Computed values

Q: What does G0W0@r2SCAN give for HgGa2S3Br2 (Amm2)?
A: The bandgap calculated with G0W0 is 3.23 eV.

Task: estimate the G0W0@r2SCAN result for Na3BiO4 (P2/c, no. 13) (against: water).
Answer: bandgap calculated with G0W0 3.30 eV
In the lab, it shows a band gap of 2.61 eV (monoclinic, powder).